First-principles data

formula, symmetry, system, experimental value, theory, remark, result
Hf4PbSrBa2O12, #139, uniaxial strain ∥ [100]: -2.4%, -, r2SCAN, -, axial stress under uniaxial loading (tensile positive) -6.354 GPa
AsSbSTe2, #160, -, -, PBE+D3(BJ), without LO-TO splitting, top zone-centre optical mode 214 cm^-1
CrTiN2, #123, "biaxially strained by +2.4% in the (110) plane, cell otherwise fixed", -, PBEsol, -, net magnetic moment μ 0.63 μB/atom
TiSiC2, #160, uniaxial strain ∥ [11-20]: +0.8%, -, MACE-MPA-0 (machine-learned potential), -, strain energy 0.350 meV atom⁻¹; axial stress under uniaxial loading (tensile positive) 1.205 GPa
Ni3Pd3FeMn, #38, -, -, LDA, -, electronic DOS in a window of about ±0.2 eV centered on the Fermi energy 0.743 states/eV per atom; spin polarization near the Fermi level -34.88 %; maximum site-projected spin moment 3.412 μ_B
Mo2WZrSi4, #25, -, -, r2SCAN, -, formation enthalpy -0.18 eV/atom
LiNO3, R-3c, -, "highest zone-centre phonon = 1385 cm⁻¹ (single crystal, polarized Raman spectroscopy)", PBEsol, without LO-TO splitting, top zone-centre optical mode 1409 cm^-1
ZnMg2O3, #71, -2% (010) biaxial strain, -, revPBE, -, strain energy 8.049 meV atom⁻¹; ⟨σ∥⟩ (tension positive) -6.587 GPa
Al2ZnSe4, #5, -, Al2ZnSe4 (I-4): volume = 23.58 Å³/atom (diffraction), PBE, -, V/N 24.9 Å³ per atom
NaLiTaNbO6, R3, "+3.6% biaxial strain in the (0001) plane, other dimensions held", -, PBE, -, theoretical band-gap energy 3.05 eV
MoAl, #65, at the lattice parameters of WMo, -, rev-vdW-DF2, -, electronic DOS in a window of about ±0.2 eV centered on the Fermi energy 0.465 states/eV per atom
Zr3HfS8, #1, uniaxial strain ∥ [100]: -1.6%, -, GFN1-xTB (tight binding), -, V/N 21.0 Å³ per atom
MoZrO5, #107, under 8 GPa, -, HSE06@PBE, -, theoretical smallest direct gap 2.823 eV
GaIn3Sb4, #8, -1.5% (001) biaxial strain, -, mBJ, doubtful: the gap is so narrow that the bands may be crossed or inverted, theoretical band-gap energy 0.11 eV
FeLiO2, #160, -, -, PBE, not the ground state, Fermi-surface average of vF 1.341 10⁵ m/s; spin polarization near the Fermi level 12.90 %
2H-CuYO2, #194, -, -, vdW-DF, -, V/N 16.3 Å³ per atom
Mo2TiC3, #187, +1.5% (0001) biaxial strain, -, SevenNet-l3i5 (machine-learned potential), -, V/N 10.7 Å³ per atom
CoMgF4, #65, -, -, PBEsol, -, bulk modulus 109 GPa
GaB2P3, #156, -, -, PBE, -, V/N 14.5 Å³ per atom
Hf2Ti3C2N3, #139, "biaxially strained by +2.4% in the (001) plane, cell otherwise fixed", -, optB86b-vdW, -, electronic DOS in a window of about ±0.2 eV centered on the Fermi energy 0.379 states/eV per atom; strain energy 22.30 meV atom⁻¹; ⟨σ∥⟩ (tension positive) 13.47 GPa
As, #221, -, "As (R-3m): volume = 21.52 Å³/atom (299 K, diffraction)", r²SCAN+D3(BJ), -, V/N 19.4 Å³ per atom
In3PAs2, #44, -, -, LDA, -, formation enthalpy -0.21 eV/atom
Al3Sc2YN6, #12, -, -, PET-OMAD-S (machine-learned potential), -, lowest Γ-point phonon frequency excluding acoustic modes (imaginary reported as negative) -109.5 cm^-1
TiN, #194, -, -, PBE, -, N(EF) 0.580 states/eV per atom